{"compound": "Y₂SeS₂", "space_group": "C2/c", "method": "r2SCAN+rVV10", "modulus of rigidity [GPa]": 26, "modulus of elasticity [GPa]": 70}
{"compound": "AlCo₃Si₄", "space_group": "R-3m", "method": "r²SCAN", "theoretical density [g/cm3]": 5.36, "formation energy ΔE_cp relative to the most competing phases [meV per atom]": 36, "cohesive energy [eV atom⁻¹]": 4.97, "total density of states (TDOS) at E_F [per eV per atom]": 0.34}
{"compound": "ZrMgF₆", "space_group": "P312", "method": "r²SCAN", "E_f [eV atom⁻¹]": -3.97}
{"compound": "Pd₂ZrScLi₂", "space_group": "P4mm", "method": "r²SCAN", "theoretical density [g/cm3]": 5.68, "cohesive energy [eV atom⁻¹]": 3.96, "total density of states (TDOS) at E_F [per eV per atom]": 0.431}
{"compound": "LiMgRhSi", "space_group": "F-43m", "system": "(111) surface", "method": "r²SCAN", "remark": "on the Mg side of (111), nearest to Mg and Rh", "DFT-r2SCAN reaction barrier for H₂ dissociation starting from the free molecule and clean surface [eV]": 0.45, "r2SCAN transition-state energy for H₂ dissociation [eV]": 0.45, "adsorption energy ΔE_ads of H₂ dissociated into neighboring fragments, calculated with r2SCAN [eV]": 0.00}
{"compound": "Tl(IO3)(SeO4)", "space_group": "P1", "method": "r2SCAN+rVV10", "bulk modulus B [GPa]": 33}
{"compound": "CdSeS", "space_group": "Pca2₁", "method": "r²SCAN", "E_f [eV atom⁻¹]": -0.47}
{"compound": "InNa₇Cl₈", "space_group": "P4/mmm", "method": "r2SCAN+rVV10", "calculated VBM–CBM gap [eV]": 2.74}
{"compound": "(10-11) Rh₃Ni₂Ca surface", "space_group": "P6/mmm", "system": "nonmagnetic calculation", "method": "r²SCAN", "γ_surf [J/m2]": 1.98}
{"compound": "(110) AgNdCl₄ surface", "space_group": "I4₁/a", "method": "r2SCAN+rVV10", "γ_surf [J/m2]": 0.38}
{"compound": "(111) SnZr₃O₈ surface", "space_group": "P-43m", "method": "r²SCAN", "γ_surf [J/m2]": 1.29}
{"compound": "Mn2FeN3", "space_group": "C2/c", "system": "(130) surface", "method": "r²SCAN", "electron work function [eV]": 4.34}
{"compound": "(100) SnO₂ surface", "space_group": "Pbcn", "method": "PET-MAD, on structures that it relaxed and DFT didn't", "remark": "on (100), nearest to O and Sn", "energy barrier for dissociating gaseous H₂ on the surface from a machine learning force field (MLFF), with structures optimised by the same model [eV]": 0.14, "dissociation barrier of adsorbed H₂ (MLIP, on MLIP-relaxed structures) [eV]": 0.26, "transition-state energy for H₂ dissociation (MLIP energies and geometries) [eV]": 0.14}
{"compound": "V₂Ni₂O₇", "space_group": "P-3", "method": "r2SCAN+rVV10", "volume per atom [Å³/atom]": 10.7, "lab value": "V2Ni2O7 (P21/c): volume 11.33 Å³/atom (diffraction)"}
{"compound": "Co₂MgCa₂Si₂", "space_group": "I4/mmm", "method": "r2SCAN+rVV10", "net magnetic moment μ [μB per atom]": 0.00}
{"compound": "Al₂Dy₂SrO₇", "space_group": "I4/mmm", "method": "r²SCAN", "volume per atom [Å³/atom]": 11.0}